B1 sodium fluoride by HSE06 => calculated direct gap E$_{g}$^dir 8.64 eV; vs observed: band gap 11.5 eV
Y$_{2}$ICl$_{2}$ in C2/m, #12 by HSE06 => calculated direct gap E$_{g}$^dir 1.21 eV